FeGe2 (I4/mcm): calculated and measured properties

Lattice constant c. Calculations give 4.914 Å with optB86b-vdW, 4.881 Å with GGA-PBEsol, 4.885 Å with PBE+D3, 4.94 Å with GGA-PBE, 5.145 Å with vdW-DF2, 4.895 Å with HSEsol, 4.845 Å with DFT-LDA, 4.956 Å with HSE, 4.909 Å with r²SCAN, 4.949 Å with PBE0, 4.889 Å with r2SCAN+rVV10, 4.897 Å with r2SCAN+D4, 4.946 Å with r2SCAN0 and 4.955 Å with optB88-vdW. In the lab it is 4.941 Å (diffraction), 4.991 Å (Fe2B type) and 4.936 Å (4.2 K, neutron powder diffraction).

C66. Calculations give 107 GPa with r²SCAN. In the lab it is 88.7 GPa (single crystal, 293 K).

C12. Calculations give 26.4 GPa with r²SCAN. In the lab it is 67 GPa (single crystal, 293 K).